Within r2SCAN+rVV10, BaSbF₅ (Pbcm, No. 57) is found to have a volume of 16.9 Å³/atom. When it is measured, the volume is 17.44 Å³/atom (diffraction).
double perovskite Sr₂AlSbO₆ was studied in r2SCAN+rVV10, where its volume equals 11.6 Å³/atom.